Calculated properties

r2SCAN+rVV10 predicts that 3R-niobium diselenide has an atomic volume of 22.4 Å3/atom. Measurements on NbSe2 (R3m) find a volume of 21.62 Å³/atom (diffraction).
DFT-PBEsol gives dhcp palladium an atomic volume of 14.6 Å3/atom. Experimentally, Pd (Fm-3m) has a volume of 14.75 Å³/atom (diffraction).
SevenNet-0+D3(BJ) (machine-learned potential) predicts that Li2Si2O5 [Ccc2] has an atomic volume of 11.3 Å3/atom. As measured, it has a volume of 11.23 Å³/atom (293 K, diffraction).
PET-OMat-S (machine-learned potential) predicts that cubic O6SnSr2Ti [Fm-3m, #225] (uniaxially strained by -1.6% along [110]) has an atomic volume of 13.0 Å3/atom.
DFT-PBE predicts that trigonal FeMoP2 [P-3m1, #164] has an atomic volume of 13.2 Å3/atom.
DFT-PBE gives monoclinic GeO16TiZr6 [C2, #5] (-1.2% isotropic strain within the (001) plane) an atomic volume of 11.2 Å3/atom.
GFN1-xTB (tight binding) gives monoclinic HfN8Si5 [Pm, #6] an atomic volume of 12.0 Å3/atom.
rev-vdW-DF2 predicts that SnBi4Te7 [P-3m1] has an atomic volume of 34.3 Å3/atom.
DFT (LDA) predicts that Si3C2Ge [I-4m2] has an atomic volume of 13.3 Å3/atom.
PET-MAD-S 1.6 (machine-learned potential) gives rhombohedral O2PbSn [R3m, #160] (+3% isotropic strain within the (0001) plane) an atomic volume of 19.1 Å3/atom.
DFT-PBE gives trigonal C2SiZr [P3m1, #156] an atomic volume of 13.5 Å3/atom.
SevenNet-l3i5 (machine-learned potential) predicts that monoclinic GeNi3PtSi3 [Pm, #6] has an atomic volume of 13.3 Å3/atom.
DFT-PBE gives tetragonal NiSb9Ta5 [P4/n, #85] an atomic volume of 21.2 Å3/atom.
DFT-PBE gives monoclinic Fe3Se4 [C2/m] (no spin) an atomic volume of 15.8 Å3/atom. When Fe3Se4 (C2/m) is measured, the volume is 17.70 Å³/atom (diffraction).
DFT-PBE predicts that tetragonal ordered InP0.5As0.5 [P-4m2, #115] has an atomic volume of 28.0 Å3/atom.
DFT-PBEsol gives hexagonal ordered Pt2Ge0.5Si0.5 [P-6m2, #187] (at a pressure of 6 GPa) an atomic volume of 14.5 Å3/atom.
DFT-PBEsol predicts that rhombohedral ordered InAs0.4Sb0.6 [R3m, #160] (at a pressure of 1 GPa) has an atomic volume of 31.9 Å3/atom.
PET-OMat-S (machine-learned potential) gives ε-FeSi-type nickel monosilicide (uniaxially strained by +2.4% along [001]) an atomic volume of 11.5 Å3/atom. In experiments on unstrained NiSi (Pnma), the volume is 12.10 Å³/atom (diffraction).
DFT-PBE predicts that rutile tungsten dioxide has an atomic volume of 11.2 Å3/atom. Experimentally, WO2 (P21/c) has a volume of 11.09 Å³/atom (diffraction).
DFT-PBEsol gives trigonal C2GaV [P3m1, #156] an atomic volume of 11.5 Å3/atom.
DFT-PBEsol gives monoclinic ordered Ta0.5Nb0.5WO4 [Pm, #6] (uniaxially strained by +1% along [001]) an atomic volume of 11.3 Å3/atom.
PET-OMAD-S (machine-learned potential) gives rhombohedral Be4CdS5 [R3m, #160] an atomic volume of 16.0 Å3/atom.
MACE-MPA-0 (machine-learned potential) gives hexagonal GaPTi [P-62m, #189] an atomic volume of 15.2 Å3/atom.
MACE-MPA-0+D3(BJ) (machine-learned potential) gives monoclinic Al3P2Sb [Cc, #9] an atomic volume of 22.6 Å3/atom.
RPBE predicts that hexagonal Cu3Sb4V2 [P63/mmc, #194] (uniaxially strained by -2.25% along [1-100]) has an atomic volume of 19.5 Å3/atom.
PET-OMAD-S (machine-learned potential) predicts that trigonal Cd6S3SeTe2 [P31m, #157] has an atomic volume of 28.3 Å3/atom.
SevenNet-l3i5 (machine-learned potential) predicts that orthorhombic ordered Mg0.5Zn0.5O [Pmn21, #31] (+0.5% isotropic strain within the (001) plane) has an atomic volume of 12.9 Å3/atom.
MACE-MPA-0 (machine-learned potential) predicts that tetragonal ordered Zr0.4Ti0.6N [I4/mmm, #139] has an atomic volume of 10.8 Å3/atom.
MACE-MPA-0 (machine-learned potential) gives BaSrTiSnO6 [P42/mmc] (remark: doubtful: the cells may differ in a second way, such as a distortion that only some of them made, so their differences needn't come from the stated change) an atomic volume of 13.4 Å3/atom.
DFT-PBEsol predicts that Nb3Sb [Pm-3n] has an atomic volume of 17.9 Å3/atom. Experimentally, it has a volume of 18.19 Å³/atom (diffraction).
PET-OMat-S (machine-learned potential) gives L10 FeNi (-0.75% isotropic strain within the (001) plane) an atomic volume of 11.1 Å3/atom. Measurements on unstrained FeNi (P4/mmm) find a volume of 11.49 Å³/atom (diffraction).
SevenNet-0 (machine-learned potential) gives RbLiSn2Cl6 [P4/mmm] (at 3 GPa) an atomic volume of 29.8 Å3/atom.